CsUP3O11 (P21/c): theory against experiment

Volume: calculated: DFT-r2SCAN 15.72 Å³/atom | experiment: 15.26 Å³/atom (diffraction)